DFT results

formula & space group & system & experimental value & functional & remark & result \\
\hline
tin dioxide & P3_121 & +0.5% biaxial strain in the (10-10) plane & - & DFT-PBE & doubtful & hole conductivity effective mass (directional harmonic mean) 4.409 m_0 \\
Ge3SnTi2O9 & P4/mmm & - & - & optB88-vdW & - & hole conductivity effective mass (directional harmonic mean) 1.393 m_0 \\
BaSrHfSnO6 & Pmmm & +0.8% uniaxial strain along [010] & - & DFT-PBE & doubtful & hole conductivity effective mass (directional harmonic mean) 1.185 m_0 \\
MgPbZn3S5 & R3m & - & - & DFT (LDA) & doubtful & hole conductivity effective mass (directional harmonic mean) 0.528 m_0 \\
Sn3Ge2SiN8 & Pm & - & - & DFT-PBE & doubtful & hole conductivity effective mass (directional harmonic mean) 1.662 m_0 \\
γ-triphosphorus pentanitride & Imm2 & +2.4% biaxial strain in the (001) plane & - & DFT-PBEsol & - & hole conductivity effective mass (directional harmonic mean) 0.936 m_0; total energy per atom referenced to zero strain 17.28 meV atom⁻¹; mean in-plane stress σ∥ (positive = tensile) 12.21 GPa \\
YInGa2O6 & P-3m1 & +3% biaxial strain in the (0001) plane & - & DFT-PBEsol & - & hole conductivity effective mass (directional harmonic mean) 1.964 m_0; total energy per atom referenced to zero strain 13.77 meV atom⁻¹; mean in-plane stress σ∥ (positive = tensile) 5.980 GPa \\
CuPt-ordered InGaP2 & - & +1.5% uniaxial strain along [0001] & - & PW91 & - & hole conductivity effective mass (directional harmonic mean) 0.121 m_0; total energy per atom referenced to zero strain 2.020 meV atom⁻¹; uniaxial stress (tension positive) 1.836 GPa \\
TlCuO & Cmcm & - & - & rSCAN & - & hole conductivity effective mass (directional harmonic mean) 0.638 m_0 \\
SnGe3O8 & Cmmm & - & - & PBE+D3 & - & hole conductivity effective mass (directional harmonic mean) 1.357 m_0 \\
Sr2NiMoO6 & I4/m & +3% uniaxial strain along [100] & - & DFT-r2SCAN & doubtful & hole conductivity effective mass (directional harmonic mean) 0.681 m_0 \\
MgPbO2 & Amm2 & -1.5% biaxial strain in the (010) plane, other dimensions held & - & DFT-PBEsol & - & hole conductivity effective mass (directional harmonic mean) 0.650 m_0; total energy per atom referenced to zero strain 5.064 meV atom⁻¹; mean in-plane stress σ∥ (positive = tensile) -3.585 GPa \\
GeSiN2O & Cm & -0.5% uniaxial strain along [100] & - & DFT (LDA) & doubtful & hole conductivity effective mass (directional harmonic mean) 2.916 m_0 \\
La2YSc3O9 & P3m1 & - & - & DFT-PBEsol & - & hole conductivity effective mass (directional harmonic mean) 3.679 m_0 \\
matlockite-type SrFCl & - & +2.4% biaxial strain in the (001) plane, other dimensions held & - & DFT-PBEsol & doubtful & hole conductivity effective mass (directional harmonic mean) 1.560 m_0 \\
Al5InTe3Se3 & - & free-standing 2D crystal, +1% biaxial strain in its plane & - & DFT (LDA) & - & hole conductivity effective mass (directional harmonic mean) 2.134 m_0; total energy per atom referenced to zero strain 1.757 meV atom⁻¹; avg. in-plane σ2D (tension > 0) 0.828 N/m \\
GaB5N6 & P-62m & -2.4% biaxial strain in the (11-20) plane, other dimensions held & - & DFT (LDA) & - & hole conductivity effective mass (directional harmonic mean) 0.914 m_0 \\
cubic hafnium oxide & Fm-3m & - & HfO2 (P21/c): shear modulus = 109.2 GPa (powder, sonic resonance at room temperature); HfO2 (monoclinic, P21/c): Young's modulus = 246 GPa (ceramic, 298 K) & DFT-PBEsol & - & hole conductivity effective mass (directional harmonic mean) 0.714 m_0; VRH shear modulus G 122.3 GPa; modulus of elasticity (Hill average) 319.1 GPa; c11 611.4 GPa; c12 101.6 GPa \\
Pb2HfZrO6 & R3m & - & - & DFT-PBE & doubtful & hole conductivity effective mass (directional harmonic mean) 0.923 m_0 \\
InAuS3 & Cc & - & - & DFT-PBEsol & doubtful & hole conductivity effective mass (directional harmonic mean) 1.413 m_0 \\
CdZn2S2Se & P3m1 & - & - & DFT-PBEsol & - & hole conductivity effective mass (directional harmonic mean) 0.297 m_0 \\
In5AlP6 & P-4m2 & at 3 GPa & - & SCAN & - & hole conductivity effective mass (directional harmonic mean) 0.225 m_0 \\
Al5GaAs4Sb2 & P1 & -2% biaxial strain in the (100) plane & - & DFT-PBE & - & hole conductivity effective mass (directional harmonic mean) 0.188 m_0; total energy per atom referenced to zero strain 8.291 meV atom⁻¹; mean in-plane stress σ∥ (positive = tensile) -2.602 GPa \\
10H-silicon carbide & P3m1 & +2.4% uniaxial strain along [1-100] & unstrained SiC (α, P63mc): hole mass = 1 m_e (weighted average) & DFT-PBE & - & hole conductivity effective mass (directional harmonic mean) 0.661 m_0; total energy per atom referenced to zero strain 8.408 meV atom⁻¹; uniaxial stress (tension positive) 10.69 GPa \\
BaMnAsCl & Cm & - & - & DFT (LDA) & doubtful & hole conductivity effective mass (directional harmonic mean) 1.098 m_0 \\
indium monosulfide & P6_3mc & - & - & PBEsol+D3(BJ) & - & hole conductivity effective mass (directional harmonic mean) 0.216 m_0 \\
Al3PAsSb & Cm & - & - & DFT-PBEsol & doubtful & hole conductivity effective mass (directional harmonic mean) 0.404 m_0 \\
barium copper sulfur fluoride & P4/nmm & - & - & DFT-PBEsol & doubtful & hole conductivity effective mass (directional harmonic mean) 0.876 m_0 \\
Ga8Se5S3 & Cm & - & - & r²SCAN+D3(BJ) & - & hole conductivity effective mass (directional harmonic mean) 0.388 m_0 \\
ferroelectric lithium niobate & - & -0.75% biaxial strain in the (0001) plane & - & RPBE & - & hole conductivity effective mass (directional harmonic mean) 2.148 m_0; total energy per atom referenced to zero strain 0.960 meV atom⁻¹; mean in-plane stress σ∥ (positive = tensile) -1.479 GPa \\
MgZn4O5 & Cm & -1.2% biaxial strain in the (100) plane & - & DFT-PBE & doubtful: the differences between the cells may be largely numerical noise or rounding & hole conductivity effective mass (directional harmonic mean) 0.546 m_0 \\
Mg2CdZn3Se6 & P3m1 & - & - & WC & - & hole conductivity effective mass (directional harmonic mean) 0.403 m_0 \\